When gamma-Si3N4 (uniaxially strained by +4.5% along [111]) is calculated with r2SCAN (remark: without LO-TO splitting), the highest zone-center phonon is 940 cm⁻¹. Experiment gives unstrained Si3N4 (P63/m) a highest zone-centre phonon of 1047 cm⁻¹ (Raman).